DFT results

## ScHf5N4 in C2/m
PET-OMat-S (machine-learned potential) results
B0: 185 GPa

## Hf3N4 in No. 62
GGA-PBEsol results
B0: 220 GPa
measured: Hf3N4 (I-43d): bulk modulus = 227 GPa (powder, compression measurements)

## Cd3BeSe4 in No. 160
GGA-PBEsol results
B0: 55 GPa

## TaVCo4Mo2 in No. 115
PET-OMat-S (machine-learned potential) results
B0: 196 GPa

## AlInS2 in R-3m, on the lattice of ScInS2
PET-MAD-S 1.6 (machine-learned potential) results
B0: 38 GPa

## RbFeF6 in No. 148
PET-OMat-S (machine-learned potential) results
B0: 14 GPa

## Rb4ZnCdSiSn in No. 8
MACE-MPA-0 (machine-learned potential) results
B0: 12 GPa

## SrCaSSe in R3m
LDA results
B0: 58 GPa

## K5CoSeO2 in No. 123
MACE-MPA-0 (machine-learned potential) results
B0: 20 GPa

## Ba2SnBi2 in No. 71
MACE-MPA-0 (machine-learned potential) results
B0: 32 GPa

## RhCo3Ni2 in No. 38
GGA-PBEsol results
B0: 240 GPa

## LaH2Br in No. 166
PET-OMAD-S+D3(BJ) (machine-learned potential) results
B0: 44 GPa

## TePCl in P3m1
r2SCAN+D3(BJ) results
B0: 36 GPa

## MoW6Al in No. 166
GGA-PBEsol results
B0: 285 GPa

## Nb5W2 in No. 166
GGA-PBEsol results
B0: 217 GPa

## Zr3Pt4Ge4 in No. 71
PET-OMat-S (machine-learned potential) results
B0: 162 GPa